Simulation summary

Task: estimate the r²SCAN result for tetragonal ordered BeSn0.5Ge0.5As2 (I-4) ((001) biaxial strain, ε = +1%).
Answer: strain energy 1.753 meV/atom and average in-plane stress (tensile positive) 1.315 GPa

Q: What does HSE give for LiCo2IO6 (R3)?
A: The minimum optical phonon frequency ω_min at the Γ point (imaginary modes negative) is 191.4 cm-1.

Task: estimate the GFN1-xTB (tight binding) result for rhombohedral Ge3 Si11 (R3m).
Answer: direction-averaged hole mass mh (harmonic mean) 0.270 m_0

Q: What does PET-MAD-S 1.6+D3(BJ) (machine-learned potential) give for hexagonal ordered In0.25Al0.75S (P6_3mc)?
A: The Voigt–Reuss–Hill shear modulus is 20.30 GPa, the isotropic Young's modulus in the Voigt–Reuss–Hill (VRH) scheme is 51.39 GPa, the elastic constant C11 is 111.3 GPa, the elastic constant C12 is 36.91 GPa, the elastic constant C13 is 11.98 GPa and the elastic constant C33 is 38.36 GPa.

Task: estimate the r²SCAN result for CsAuZnSe2 (Cmme) (+3.38% shear strain between [001] and [100]).
Answer: strain energy 1.427 meV/atom and shear stress 0.462 GPa

Task: estimate the HSE result for rhombohedral rubidium hexafluoridobromate(V) (R-3m) ((10-10) in-plane biaxial strain of +3%, no out-of-plane cell relaxation) (remark: without LO-TO splitting).
Answer: highest phonon wavenumber at q = 0 (without LO–TO splitting) 591 cm-1
Experimentally, unstrained RbBrF6 (R-3) has a highest zone-centre phonon of 564 cm⁻¹ (powder, Raman spectroscopy at room temperature).

Task: estimate the GGA-PBEsol result for rhombohedral F6 Pd1 Sn1 (R-3) ((0001) biaxial strain, ε = +0.75%) (remark: without LO-TO splitting).
Answer: highest phonon wavenumber at q = 0 (without LO–TO splitting) 509 cm-1

Q: What does rVV10 give for tetragonal Be1 Hg3 Te4 (I-42m) (remark: without LO-TO splitting)?
A: The highest phonon wavenumber at q = 0 (without LO–TO splitting) is 396 cm-1.

Task: estimate the r²SCAN result for rhombohedral Cu1 Pt1 Sr1 Zn1 (R3m).
Answer: lattice constant a 4.341 Å, lattice parameter c 15.77 Å, mass density 7.969 g cm⁻³ and average nearest-neighbor distance ⟨dNN⟩ 2.640 Å

Task: estimate the PET-MAD-S 1.6 (machine-learned potential) result for rhombohedral ordered Ga0.2In0.8As0.6P0.4 (R3m).
Answer: Voigt–Reuss–Hill shear modulus 28.76 GPa, isotropic Young's modulus in the Voigt–Reuss–Hill (VRH) scheme 74.42 GPa, elastic constant C11 101.6 GPa, elastic constant C12 40.56 GPa, elastic constant C13 34.49 GPa and elastic constant C33 119.6 GPa

Task: estimate the r2SCAN+D3(BJ) result for tetragonal Co1 Fe3 S4 (I-42m).
Answer: enthalpy of formation -0.42 eV/atom

Task: estimate the WC result for monoclinic Al2 Cu1 Ni1 (Cm).
Answer: density of states within about 0.2 eV of the Fermi energy 0.233 states/eV per atom and average vF 8.295 10⁵ m/s

Task: estimate the DFT-LDA result for trigonal Al3 In3 P2 Sb4 (P3m1).
Answer: volume per atom 28.3 Å³ per atom

Task: estimate the optB88-vdW result for cubic Cr2 Mn1 Ti1 (F-43m).
Answer: volume per atom 12.1 Å³ per atom

Q: What does HSE12s give for tetragonal Ge1 S5 Sr4 (I4)?
A: The calculated band gap is 3.13 eV.

Task: estimate the r²SCAN result for rhombohedral strontium tin oxide (R-3).
Answer: minimum optical phonon frequency ω_min at the Γ point (imaginary modes negative) 133.8 cm-1, lattice thermal conductivity at room temperature, averaged over x, y and z 7.064 W/(m·K), in-plane (⊥ c) lattice thermal conductivity at room temperature 7.651 W/(m·K), κL along the c axis at room temperature 5.891 W/(m·K) and average lattice thermal conductivity of the isotopically pure crystal at room temperature 7.101 W/(m·K)
In the lab, SrSnO3 (Pnma) shows a thermal conductivity of 4.5 W/(m K) (polycrystal, 295 K).

Q: What does HSE give for trigonal Ba1 Ir2 O6 (P-31m)?
A: The volume per atom is 15.0 Å³ per atom.

Task: estimate the r²SCAN result for tetragonal Ba1 Cu2 O2 (I4_1/amd) (at a pressure of 9 GPa).
Answer: volumetric strain -9.472 %

Q: What does GGA-PBEsol give for rhombohedral ordered Cd0.25Hg0.5Zn0.25S (R3m)?
A: The Voigt–Reuss–Hill shear modulus is 18.64 GPa, the isotropic Young's modulus in the Voigt–Reuss–Hill (VRH) scheme is 50.94 GPa, the elastic constant C11 is 90.27 GPa, the elastic constant C12 is 48.23 GPa and the elastic constant C13 is 46.70 GPa.

Task: estimate the GGA-PBEsol result for rhombohedral Ni3 Pt1 (R-3m) (sheared by +4.5% between the [1-100] and [0001] axes) (remark: without LO-TO splitting).
Answer: highest phonon wavenumber at q = 0 (without LO–TO splitting) 298 cm-1

Task: estimate the MS2 result for hexagonal Cd1 Y1 Zn4 (P6/mmm).
Answer: volume per atom 17.8 Å³ per atom

Task: estimate the r²SCAN result for tetragonal Ba10 Ca1 La1 (I4/mmm).
Answer: enthalpy of formation 0.06 eV/atom

Q: What does r²SCAN give for Au2CrO2 (P-3m1)?
A: The volume per atom is 13.1 Å³ per atom.

Q: What does r2SCAN+rVV10 give for InSbGeSe4 (R3m)?
A: The volume per atom is 25.0 Å³ per atom.

Q: What does r²SCAN give for monoclinic ordered Ga0.75Al0.25N (Cm)?
A: The mean distance between the nitrogen site and the 4 closest atoms is 1.860 Å.

Q: What does GGA-PBEsol give for tetragonal Hf2 Rh1 Ru1 (P4/mmm)?
A: The minimum optical phonon frequency ω_min at the Γ point (imaginary modes negative) is 87.92 cm-1, the phonon-limited in-plane resistivity ρab at room temperature is 20.87 μΩ-cm, the c-axis ρe-ph at room temperature is 18.94 μΩ-cm, the electron-phonon coupling constant λ is 0.474 and the electron mean free path (EMFP) at room temperature is 6.030 nm.

Task: estimate the EAM (force field) result for tetragonal Al3 Cu1 Ti4 (P4/mmm) (remark: without LO-TO splitting).
Answer: highest phonon wavenumber at q = 0 (without LO–TO splitting) 288 cm-1

Q: What does GGA-PBEsol give for triclinic In2 O6 Sc1 Y1 (P1) (cell parameters taken from La2YScO6)?
A: The average nearest-neighbor distance ⟨dNN⟩ is 2.207 Å and the mean distance between the indium site and the 6 closest atoms is 2.331 Å.

Q: What does HSE give for rock-salt titanium(III) nitride ((001) biaxial strain, ε = +0.5%)?
A: The calculated band gap is 0.00 eV.
Experiment gives unstrained TiN (rock-salt (B1), Fm-3m) a band gap of 0 eV (a metal, no gap).

Task: estimate the WC result for tetragonal As1 Rb1 Sr1 (P4/nmm).
Answer: volume per atom 38.7 Å³ per atom

Q: What does GGA-PBEsol give for cubic Li7 P1 (Fm-3m)?
A: The density of states within about 0.2 eV of the Fermi energy is 0.387 states/eV per atom, the Voigt–Reuss–Hill shear modulus is 7.83 GPa, the isotropic Young's modulus in the Voigt–Reuss–Hill (VRH) scheme is 20.99 GPa, the elastic constant C11 is 22.82 GPa, the elastic constant C12 is 21.61 GPa and the elastic constant C44 is 23.25 GPa.

Q: What does r2SCAN+D3(BJ) give for pyrochlore Y2Hf2O7 (Fd-3m)?
A: The volume per atom is 12.9 Å³ per atom.